Simulation summary

DFT (PBE) predicts that NbMo2CrN4 in P-3m1 has an electronic density of states near the Fermi level (within about 0.2 eV) of 0.431 states/eV per atom. revTPSS predicts that Cd4As2Se in P-6m2 (remark: doubtful: it includes the strain energy of another functional's geometry) has a formation energy of -0.06 eV atom⁻¹. rev-vdW-DF2 gives ordered In0.5Al0.5N in R3m (with the lattice vectors of InGaN2) a computed VBM–CBM gap of 0.40 eV. Experimentally, In0.5Al0.5N (alloy, wurtzite, P63mc) has an optical gap of 2.56 eV (film, sputtered on sapphire, degenerate n-type 10^20-10^21 cm-3, Burstein-Moss shifted). r2SCAN meta-GGA predicts that InGaAlP3 in P3m1 has a c13 of 41.47 GPa, a c33 of 166.5 GPa and a c44 of 40.24 GPa. SevenNet-0 (machine-learned potential) gives CoNiGeSi in Pmm2 (under biaxial strain of -3% in the (100) plane, other dimensions fixed) a strain energy of 32.01 meV per atom and a direction-averaged in-plane stress σ_ip (positive for tension) of -14.78 GPa. r2SCAN meta-GGA predicts that tetragonal thallium indium diselenide has a formation energy of -0.67 eV atom⁻¹. DFT (PBEsol) predicts that a sheet of AuGaBr4 has an ionization energy of 5.53 eV. MS2 gives BaFe2PbO6 in P4/mmm an electronic density of states near the Fermi level (within about 0.2 eV) of 0.204 states/eV per atom, a spin polarisation near the Fermi level of -15.92 % and a largest local spin magnetic moment μ_spin of 3.121 μ_B. PBE+U predicts that AgPbCrF6 in P-31c has a total magnetic moment per atom of 0.33 μ_B/atom. DFT (PBE) gives HgZnTe2 in R3m (+2.4% biaxial strain in the (11-20) plane) an atomic volume of 34.1 Å3/atom. DFT (PBEsol) gives PdNiSi2 in Pmn21 (ε_[001] = -0.5%, uniaxial) an atomic volume of 13.2 Å3/atom. DFT (PBEsol) gives BaZrO2 in R3m (ε_[0001] = -2%, uniaxial) an average electron speed at the Fermi level of 1.810 10⁵ m/s. r2SCAN meta-GGA predicts that TaAlN2 in P-3m1 has an atomic volume of 9.6 Å3/atom. LAK predicts that BaSrHf2O6 in P4/mmm has a computed VBM–CBM gap of 4.47 eV. PET-OMat-S (machine-learned potential) gives ordered AlAs0.5Sb0.5 in P3m1 an isotropic shear modulus μ (Hill approximation) of 31.60 GPa, a VRH-averaged elastic modulus E of 79.88 GPa, a c11 of 101.2 GPa, a c12 of 37.73 GPa, a c13 of 28.14 GPa and a c33 of 117.0 GPa. r2SCAN meta-GGA predicts that Ta2NbC3 in P-6m2 has an electronic density of states near the Fermi level (within about 0.4 eV) of 0.417 states/eV per atom. LAK gives AgO in I41/a an atomic volume of 14.3 Å3/atom. Experimentally, it has a volume of 13.31 Å³/atom (diffraction). DFT (PBEsol) predicts that W5Ge3 in P63/mcm (+0.5% biaxial strain parallel to (10-10)) has an atomic volume of 15.2 Å3/atom. DFT (PBEsol) gives LiNO3 in R-3c (+0.5% uniaxial strain along [11-20]) an average strain perpendicular to the loading direction of -0.108 %. PW91 predicts that YMn6Sn6 (Y166) in P6/mmm has a total magnetic moment per atom of 1.00 μ_B/atom. DFT (PBE) predicts that ordered AlP0.5As0.5 in P3m1 (remark: without LO-TO splitting) has a highest optical phonon frequency at Γ of 404 1/cm. DFT-LDA gives InAlP2 in P-4m2 (+0.8% uniaxial strain along [001]) a computed VBM–CBM gap of 1.42 eV. As measured, In0.5Al0.5P (zincblende random alloy, F-43m) has a smallest direct gap of 2.6 eV (film, low-temperature optical absorption). DFT (PBEsol) predicts that Pb2FeNbO6 in Pmm2 (magnetic moments reversed on every other (100) plane) has an atomic volume of 13.1 Å3/atom. DFT (PBE) gives Sr4AuInN2 in Amm2 (ε_[100] = +1.2%, uniaxial) an atomic volume of 25.5 Å3/atom.